DFT results

* monoclinic C$_4$F$_{12}$O$_5$Sb$_2$ (space group C2/c, no. 15): r2SCAN+rVV10 mean atomic volume 14 A^3/atom; vs expt.: volume = 14.76 Å³/atom (diffraction)
* orthorhombic Ag$_6$MgY$_5$ (space group Immm, no. 71): DFT (r2SCAN) (remark: metallic, and in good metals electrons carry most of the heat) Pugh's ratio B/G 2.68, longitudinal sound velocity 3.89 km/s, transverse acoustic velocity 1.94 km/s, mean sound velocity v$_m$ 2.18 km/s, Debye temperature T$_D$ 228 K, lower limit of lattice thermal conductivity 0.53 W/(m K)
* monoclinic Br$_4$F$_2$Rb$_2$Te (space group C2/m, no. 12): r2SCAN+rVV10 ΔH$_f$ -1.6 eV per atom
* Fr4HgBi2 (space group R-3m): r2SCAN+rVV10 CBM effective mass 0.21 m_e
* trigonal CdMnO$_6$Te (space group P$\bar{3}$1c, no. 163): r2SCAN+U nearest-neighbour bond length d(Mn–O) 1.90 Å, nearest-neighbour bond length d(Te–O) 1.93 Å, nearest-neighbour bond length d(Cd–O) 2.32 Å
* K2CeAs2O6 (space group P-3m1): DFT (r2SCAN) principal component of the electric field gradient at the potassium site 0.80 ×10²¹ V/m², EFG asymmetry (K) 0.01, magnitude of the K quadrupole coupling constant 1.16 MHz, highest nuclear quadrupole resonance frequency of potassium 0.580 MHz, principal component of the electric field gradient at the cerium site 6.54 ×10²¹ V/m², EFG asymmetry (Ce) 0.00
* tetragonal MgRuSi (space group P4/nmm, no. 129): DFT (r2SCAN) reflectivity (450 nm) 46 %, reflectivity (550 nm) 54 %, reflectivity (633 nm) 52 %, reflectivity (650 nm) 52 %
* BaMnPuO6 (space group P-31c): DFT (r2SCAN) site-projected magnetic moment of Mn 2.44 Bohr magnetons, site-projected magnetic moment of Pu 2.08 Bohr magnetons
* Y2RuIrIn (space group Imm2): DFT (r2SCAN) stiffness matrix element C$_{11}$ 176 GPa, stiffness matrix element C$_{12}$ 88.1 GPa, stiffness matrix element C$_{13}$ 102 GPa, stiffness matrix element C$_{22}$ 163 GPa, stiffness matrix element C$_{23}$ 55.7 GPa, stiffness matrix element C$_{33}$ 213 GPa
* trigonal BaMgO$_8$Si$_2$Sr$_2$ (space group P$\bar{3}$m1, no. 164): DFT (r2SCAN) principal component of the electric field gradient at the silicon site -2.68 ×10²¹ V/m², EFG asymmetry (Si) 0.00
* anti-PbO-type cobalt monoselenide: r2SCAN+rVV10 maximum sphere-projected spin moment 1.59 Bohr magnetons
* HfZr4N (space group C2/c): DFT (r2SCAN) reflectivity (450 nm) 54 %, reflectivity (550 nm) 57 %, reflectivity (633 nm) 57 %, reflectivity (650 nm) 57 %
* orthorhombic Cu$_3$Ga$_8$Y$_3$ (space group Immm, no. 71): DFT (r2SCAN) width of the hyperbolic region 0.00 eV, average imaginary part of the interband relative permittivity (800–2500 nm) 40
* TiMn2Al5 (space group I4/mmm): DFT (r2SCAN) shear modulus 95.1 GPa, elastic modulus (E) 222 GPa, Poisson's coefficient ν 0.17, density 4.18 g/cm3, bulk modulus B 112 GPa, A$_U$ 0.12
* Na2Si3O7 (space group P21/c): DFT (r2SCAN) stiffness matrix element C$_{44}$ 26.3 GPa, stiffness matrix element C$_{55}$ 38.5 GPa, stiffness matrix element C$_{66}$ 24.8 GPa, stiffness matrix element C$_{15}$ 1.9 GPa, stiffness matrix element C$_{25}$ -2.3 GPa, stiffness matrix element C$_{35}$ -5.0 GPa
* Ba3Sr2CaS6 (space group C2/m): hybrid DFT (HSE06) calculated direct band gap 3.50 eV, calculated band gap with SOC 3.11 eV
* tetragonal Ge$_4$LaPt$_4$Y (space group P4mm, no. 99): DFT (r2SCAN) unscreened intraband plasma energy 4.57 eV, lowest principal unscreened plasma frequency 2.54 eV, energy of the lowest-lying plasmon 15.76 eV, plasmonic figure of merit −ε′/ε″ at 633 nm 0.32, solar-weighted absorptance of an optically thick sample 42 %, luminous transmittance of a 10 nm thick film 39 %
* tetragonal zirconium diarsenide (space group P4/nmm, no. 129): DFT (r2SCAN) mean atoms-in-molecules (AIM) basin volume for Zr 13.7 Å^3, mean atoms-in-molecules (AIM) basin volume for As 22.0 Å^3
* monoclinic Ag$_3$F$_7$Pb (space group Cm, no. 8): DFT (r2SCAN) mean atoms-in-molecules (AIM) basin volume for Ag 19.0 Å^3, mean atoms-in-molecules (AIM) basin volume for Pb 12.8 Å^3, mean atoms-in-molecules (AIM) basin volume for F 13.3 Å^3
* trigonal Ga2Rh2HfMg (space group P-3m1): DFT (r2SCAN) lightness in the CIE L*a*b* color space 78, a* -2, CIE b* 2, CIELAB chroma 3
* tetragonal Ru$_3$YZr$_2$ (space group P4/mmm, no. 123): DFT (r2SCAN) shear modulus 76.6 GPa, elastic modulus (E) 199 GPa, Poisson's coefficient ν 0.30, density 8.80 g/cm3, bulk modulus B 164 GPa, A$_U$ 0.50
* Li2Cd2TeO6 (space group C2/m): DFT (r2SCAN) energy separation ΔE to the next valence band 0.24 eV
* trigonal AlF$_6$NaPd (space group P$\bar{3}$1c, no. 163): hybrid DFT (HSE06) calculated direct band gap 4.62 eV
* Cs8Ni3O8 (space group C2/m): r2SCAN+U+rVV10 energy above the ground-state hull 19 meV/atom, density 4.65 g/cm3